DFT results

Formula & Symmetry & Case & Theory & Result & lab value \\
\hline
Cs2NaGdCl6 & Fm-3m & - & r2SCAN+rVV10 & V/N 30.6 Å3/atom & - \\
Os$_{2}$WSi & No. 62 & - & DFT (PBE) & ΔE$_{f}$ 0.02 eV/atom & - \\
Tl$_{2}$Te & No. 166 & - & r2SCAN+rVV10 & ΔE$_{f}$ -0.28 eV/atom & Tl2Te (C2/c): formation enthalpy = -92 kJ/mol (298 K) \\
Ca$_{2}$Ni$_{3}$O$_{8}$ & No. 12 & - & r2SCAN+U & calculated E$_{gap}$ 1.15 eV & - \\
LaIrSi$_{3}$ & No. 107 & - & DFT (r2SCAN) & V/N 18.1 Å3/atom & volume = 17.99 Å³/atom (diffraction) \\
HfNiB2 & Pnma & - & DFT (r2SCAN) & shear modulus of elasticity 177.8 GPa; modulus of elasticity 429 GPa & - \\
Ba$_{2}$Yb$_{2}$Bi$_{2}$O & No. 139 & - & r2SCAN+rVV10 & shear modulus of elasticity 28 GPa; modulus of elasticity 70 GPa & - \\
Si & No. 20 & ISPIN = 1 & DFT (PBE) & V/N 18.0 Å3/atom & Si (Fd-3m): volume = 20.02 Å³/atom (diffraction) \\
YbCo$_{6}$Ge$_{6}$ & No. 191 & - & DFT (PBEsol) & f-electron excitation energy to the unoccupied bands in the Hubbard-I approximation 5.5 eV & - \\
Na5Mn4O10 & P1 & - & r2SCAN+U & ρ$_{calc}$ 4.12 g/cm³; energy above the convex hull of competing phases 46 meV atom⁻¹ & - \\
LiCrVCl$_{6}$ & No. 163 & - & DFT (PBE) & ΔE$_{f}$ -1.27 eV/atom & - \\
CsAu3Te2 & R3m & - & hybrid DFT (HSE06) & net spin moment 0.00 μB per atom & - \\
Ca$_{2}$Pd$_{4}$GeAs & No. 31 & - & PBEsol, at 300 K with vibrations & vibrationally corrected PBEsol equilibrium volume at 300 K 18.26 Å3/atom & - \\
MnCr$_{2}$Se$_{4}$ & No. 227 & transition: Curie & r2SCAN fit to orders, Monte Carlo & Curie point from a fit to magnetic orderings 194 K & - \\
Cs2Na2SnSe4 & Ibam & - & DFT (PBE) & V/N 36.9 Å3/atom & - \\
BaRu$_{2}$Ge$_{2}$ & No. 139 & - & DFT (r2SCAN) & ρ$_{calc}$ 7.56 g/cm³; energy above the convex hull of competing phases 26 meV atom⁻¹; E$_{coh}$ 4.99 eV/atom; DOS at the Fermi level 0.37 per eV per atom & - \\